First-principles data

MgIn$_2$Se$_2$Te$_2$ (C2) by r2SCAN → cell volume per atom 32.6 Å³ per atom
BaScCuSe3 (P21/m) by r2SCAN → cell volume per atom 25.1 Å³ per atom
ordered Al$_{1.5}$Ga$_{0.5}$GeO$_5$ (Cm) by PBEsol → cell volume per atom 10.2 Å³ per atom
Rb2CdNiF6 (Fm-3m) by PBEsol (remark: not the ground state) → cell volume per atom 15.0 Å³ per atom
Ag$_5$AuSn$_2$ (Amm2) by r2SCAN → cell volume per atom 19.3 Å³ per atom
SrMg2Zn2In2 (R-3m) by PET-MAD-S 1.6 (machine-learned potential) → cell volume per atom 24.0 Å³ per atom
CuS (F-43m) by r2SCAN → cell volume per atom 17.4 Å³ per atom [lab value: CuS (P63/mmc): volume = 16.82 Å³/atom (55 K, diffraction)]
Mg3CdZnS3Se2 (Cm) by r2SCAN → cell volume per atom 23.9 Å³ per atom
Y$_2$CoNi$_3$Si$_2$Ge$_2$ (I2$_1$2$_1$2$_1$) by r2SCAN → cell volume per atom 15.2 Å³ per atom
Zr2PtPdAl2 (Amm2) by r2SCAN → cell volume per atom 17.2 Å³ per atom
MgNi$_3$ (P6$_3$/mmc) by LDA → cell volume per atom 11.3 Å³ per atom
quicklime by PET-OMat-S (machine-learned potential) → cell volume per atom 14.2 Å³ per atom [lab value: volume = 13.92 Å³/atom (300 K, diffraction)]
ordered BaInAs$_{0.5}$P$_{0.5}$ (Pmn2$_1$) by SevenNet-0 (machine-learned potential) → cell volume per atom 32.5 Å³ per atom
BaZrP$_2$ (C2/m) by PBEsol → cell volume per atom 23.8 Å³ per atom
ordered MnGaAl$_{0.25}$In$_{0.75}$ (Imm2) by PBEsol (remark: not the ground state) → cell volume per atom 17.2 Å³ per atom
Au2Cu3 (I4/mmm) by r2SCAN → cell volume per atom 13.9 Å³ per atom
ordered Ta$_{0.25}$Nb$_{0.75}$O$_2$ (Immm) by PBEsol → cell volume per atom 11.7 Å³ per atom
Hf3ZrAu4In2 (Amm2) by PBEsol → cell volume per atom 19.6 Å³ per atom
Ag$_3$Au$_2$In (P1) by PBEsol → cell volume per atom 17.4 Å³ per atom
SrSe2 (C2/c) by r2SCAN → cell volume per atom 29.4 Å³ per atom
B$_5$P$_2$AsBi$_2$ (P1) by PET-MAD-S 1.6 (machine-learned potential) → cell volume per atom 15.0 Å³ per atom
Ta2Mo3S10 (Cm) by r2SCAN+D3(BJ) → cell volume per atom 18.3 Å³ per atom
CoC4N2H8O4 (C2/m) by MACE-MPA-0+D3(BJ) (machine-learned potential) → cell volume per atom 8.7 Å³ per atom [lab value: volume = 8.70 Å³/atom (120 K, diffraction)]
TaSn2 (Fddd) by PET-MAD-S 1.6 (machine-learned potential) → cell volume per atom 22.4 Å³ per atom [lab value: volume = 22.04 Å³/atom (diffraction)]
InGa$_2$P$_3$ (C2/m) by PET-OMat-S (machine-learned potential) → cell volume per atom 22.8 Å³ per atom
SnN2 (Pa-3) by PBEsol → cell volume per atom 11.0 Å³ per atom
UFeGa (P-62m) by PET-OMat-S (machine-learned potential) → cell volume per atom 16.4 Å³ per atom
Al5P4Sb (Cm) by HSE06 → cell volume per atom 22.0 Å³ per atom
LiC$_2$HO$_2$ (P-1) by CHGNet 0.3.0+D3(BJ) (machine-learned potential) → cell volume per atom 9.6 Å³ per atom [lab value: volume = 9.79 Å³/atom (120 K, diffraction)]
K$_2$Rb$_2$CdP$_2$ (R3m) by PBEsol+D3(BJ) → cell volume per atom 34.9 Å³ per atom
CsK2AsO4 (I-42m) by HSE06 → cell volume per atom 20.5 Å³ per atom
zinc blende manganese(II) telluride by PBEsol → cell volume per atom 30.3 Å³ per atom [lab value: MnTe (P63/mmc): volume = 26.62 Å³/atom (diffraction)]